Simulation summary

Formula, Symmetry, System, Functional, Remark, Result, observed
RhTeBr, P3m1, -, rev-vdW-DF2, -, lowest Γ-point phonon frequency excluding acoustic modes (imaginary reported as negative) 111.0 cm^-1, -
Al₂C₃Hf₂, C2/m, -, OFR2, -, DOS near E_F (about ±0.2 eV) 0.269 states/eV per atom, -
HfNaO₅P, C2/c, -, r2SCAN meta-GGA, -, CBM effective mass 1.03 m_e, -
AlInO₈W₂, P-3m1, -, HSE06 hybrid DFT, doubtful: two programs disagree under PBEsol, extinction coefficient k at 193 nm 0.331, -
Ca3MgZn3, Imm2, -, HSE06 hybrid DFT, -, DOS near E_F (about ±0.2 eV) 0.566 states/eV per atom, -
MgPo₄Zn₃, P-43m, -, PET-MAD-S 1.6+D3(BJ) (machine-learned potential), -, incompressibility 40 GPa, -
Co₇Mo₆, R-3m, -, EAM (force field), -, average volume per atom 13.6 A^3/atom, volume 12.90 Å³/atom (diffraction)
As₄Zr₃, I-43d, under uniaxial strain of -1.6% in the [001] direction, r2SCAN meta-GGA, -, average volume per atom 19.3 A^3/atom, -
Co₆PtRh, P-6m2, -, DFT-LDA, -, average volume per atom 11.1 A^3/atom, -
SnMoSe4, C2/m, -, DFT-LDA, -, DOS near E_F (about ±0.2 eV) 0.610 states/eV per atom, -
HfPd₄ScSi₂, Amm2, -, SevenNet-0 (machine-learned potential), -, VRH shear modulus G 35.37 GPa; Hill-averaged Young's modulus 98.62 GPa; Hill-averaged Poisson ratio 0.394; polycrystalline longitudinal elastic wave velocity v_l 4.724 km s⁻¹; polycrystalline transverse sound velocity 1.976 km s⁻¹; elastic-constant Debye temperature T_D 263.2 K, -
Cd₂Mn₂SSe₃, P1, under uniaxial strain of +1.2% in the [001] direction, TPSS, -, direction-averaged hole mass m_h (harmonic mean) 0.653 m_e; maximum site-projected spin moment 4.307 μ_B, -
Br₁₀CsP₂Rb₃, Pmm2, at p = 1 GPa, HSE06 hybrid DFT, -, calculated energy band gap 3.09 eV, -
Mo₁₂NbTa, R-3, -, SevenNet-l3i5 (machine-learned potential), -, average volume per atom 16.2 A^3/atom, -
AgCu₂Ni, P2/m, -, r2SCAN meta-GGA, -, "lattice parameter a 4.471 Å; lattice constant b 2.667 Å; lattice constant c 4.494 Å; volumetric mass density 9.601 g/cm³; average nearest-neighbor distance 2.603 Å; ∠(a, c) of the conventional cell 108.6 deg", -
HfO₈Zr₃, P1, "(001) plane strained biaxially by +1.5%, remaining dimensions unchanged", DFT (PBEsol), -, direction-averaged hole mass m_h (harmonic mean) 1.819 m_e; strain energy 7.457 meV per atom; mean biaxial stress (tension positive) 7.497 GPa, -
InN₄Sr₈, R-3m, -, DFT (PBEsol), -, ΔE_f -0.55 eV/atom, -
AgNa₂S₆Tl₃, C2/m, +0.75% equibiaxial strain in (001), HSE06 hybrid DFT, -, calculated smallest direct gap 1.052 eV; strain energy 0.791 meV per atom; mean biaxial stress (tension positive) 0.792 GPa, -
AlGa₃S₂Se₂, P3m1, "+2.4% uniaxial deformation along [1-100], cell otherwise fixed", HSE06+D3, -, calculated energy band gap 2.06 eV, -
ilmenite-type O₃SnZn, R-3, under uniaxial strain of -1% in the [0001] direction, PBEsol+D3, -, CBM effective mass 0.18 m_e, -
SSc₆SiTe₄, C2/m, -, PET-MAD-S 1.6 (machine-learned potential), -, incompressibility 61 GPa, -
InGaCl6, C2, -, HSE06+D3, -, average volume per atom 25.8 A^3/atom, -
NbNi₄Ru₂Si₁₀W, C2, -, M11-L, -, DOS near E_F (about ±0.4 eV) 0.235 states/eV per atom, -
rock-salt NSc, Fm-3m, +1% equibiaxial strain in (001), DFT (PBEsol), -, lowest Γ-point phonon frequency excluding acoustic modes (imaginary reported as negative) 270.5 cm^-1, -